Calculated properties

According to GGA-PBE, PbZnTe2 in R-3m has an E_form of -0.3 eV per atom.

At the mBJ level, GeHfO4 in Cmmm, orthorhombic shows a hole eff. mass (directional harmonic avg.) of 2.071 m_0.

According to GGA-PBE, YInN2 in P4/mmm, tetragonal (ε_[110] = -1%, uniaxial) has a volume of 14 Å^3/atom.

According to revPBE, CaLa2CrO6 in R-3 has a magnetic moment of 0.2 μ_B/atom.

At the RPBE level, Pb3SiSe in P3m1, trigonal shows a calculated electronic band gap of 0.0 eV.

According to r2SCAN+rVV10, SnSi2Ge3 in P3m1, trigonal ((0001) plane strained biaxially by +3%, remaining dimensions unchanged) has an electronic DOS in a window of about ±0.2 eV centered on the Fermi energy of 0.028 states/eV per atom.

According to DFT-LDA, AgGaOSe in R3m, rhombohedral (same cell size and shape as AgGaOS) has a calculated electronic band gap of 0.0 eV.

At the GGA-PBE level, HfZr3Mo2N6 in P-3m1, trigonal shows an electronic DOS in a window of about ±0.4 eV centered on the Fermi energy of 0.436 states/eV per atom.

At the GGA-PBEsol level, Ni2CuSn in Ama2, orthorhombic ((001) plane strained biaxially by +1%) shows a volume of 13 Å^3/atom. Experimentally, unstrained Ni2CuSn (Fm-3m) has a volume of 13.05 Å³/atom (diffraction).

According to GGA-PBE, Tl2SbCl in P-6m2, hexagonal has an electronic DOS in a window of about ±0.2 eV centered on the Fermi energy of 0.435 states/eV per atom.

At the rev-vdW-DF2 level, CuGeSb2Te5 in P3m1, trigonal (ε_[1-100] = -1.5%, uniaxial) shows an electronic DOS in a window of about ±0.2 eV centered on the Fermi energy of 0.456 states/eV per atom, an elastic strain energy of 0.746 meV atom⁻¹ and a uniaxial stress (tension positive) of -0.661 GPa.

At the r2SCAN meta-GGA level, SbAs in R3m (+1.5% shear strain between [11-20] and [0001]) (remark: without LO-TO splitting) shows a highest phonon wavenumber at q = 0 (without LO–TO splitting) of 198 cm-1.

According to r2SCAN0, ordered K0.5Na0.5I in R-3m, rhombohedral has a calculated electronic band gap of 5.9 eV.

At the GGA-PBE level, Ho2Hf3CrSb3 in P63/mcm shows a volume of 22 Å^3/atom.

According to r2SCAN+D3(BJ), anatase TiO2 ((001) plane strained biaxially by +2%) has a static relative permittivity of 77. When unstrained TiO2 (anatase, I41/amd) is measured, the static permittivity is 30.

According to PET-OMAD-S (machine-learned potential), Hf3VC2N2 in R3m, rhombohedral has a lowest zone-centre optic mode frequency (negative when imaginary) of 91.21 cm-1.

At the PBE+D3(BJ) level, Pt3Se4Te2 in P-3m1, trigonal (P-3m1 ordered phase, 33% dissimilar pairs) shows a relative energy E_rel (reference: P3m1 ordering) of 5.399 meV atom⁻¹.

According to GGA-PBE, Ge3SSeTe in Cm, monoclinic has a lowest zone-centre optic mode frequency (negative when imaginary) of 63.39 cm-1.

According to PBE+D3(BJ), TaNb2VO10 in Pm, monoclinic (ε_[100] = -1.5%, uniaxial) (remark: doubtful) has a hole eff. mass (directional harmonic avg.) of 2.360 m_0.

According to GGA-PBEsol, ordered Ga0.8Al0.2N in R-3m, rhombohedral has a crystal density of 6.795 g/cm^3, a mean nearest-neighbor separation of 2.088 Å, a length of lattice vector a of 2.961 Å, a lattice parameter c of 36.29 Å and a mean bond length between the Ga site and its 6 nearest neighbours of 2.105 Å.

At the GGA-PBEsol level, Li2HgGeO4 in C2221 (+3% uniaxial strain along [010], other dimensions held) shows a mean nearest-neighbor separation of 1.882 Å, a shortest Hg–neighbor distance in the first coordination shell of 2.218 Å and a largest Hg–ligand distance in the first coordination shell of 2.299 Å.

At the WC level, CoNiGeSi in P4mm, tetragonal shows a Fermi-surface average of vF of 3.395 10⁵ m/s.

According to GGA-PBE, MoCoAl10 in R-3 (-1% uniaxial strain along [1-100]) has an electronic DOS in a window of about ±0.4 eV centered on the Fermi energy of 0.452 states/eV per atom.

At the PBEsol+SOC level, Cd2SSe in P4/mmm (-0.8% uniaxial strain along [001]) shows a volume of 21 Å^3/atom.